TmBi2O4Br (P4/mmm): theory against experiment

Volume: calculated: PBEsol+U 16.84 Å³/atom; MACE-MPA-0 (machine-learned potential) 17.54 Å³/atom; HSE06 17.18 Å³/atom; r²SCAN 17.13 Å³/atom; PBEsol 16.82 Å³/atom; r2SCAN+rVV10 16.83 Å³/atom | measured: 16.95 Å³/atom (diffraction)
Lattice constant c: calculated: PBEsol 9.103 Å | measured: 9.137 Å (diffraction)
Lattice constant a: calculated: PBEsol 3.845 Å | measured: 3.853 Å (powder X-ray diffraction)